How well do first-principles methods describe Y7FeI12 (R-3)?

Lattice constant c
- calculated, r²SCAN: 10.8 Å
- measured: 10.661 Å (single crystal, X-ray diffraction)

Lattice constant a
- calculated, r²SCAN: 15.58 Å
- measured: 15.351 Å (single crystal, single-crystal X-ray diffraction)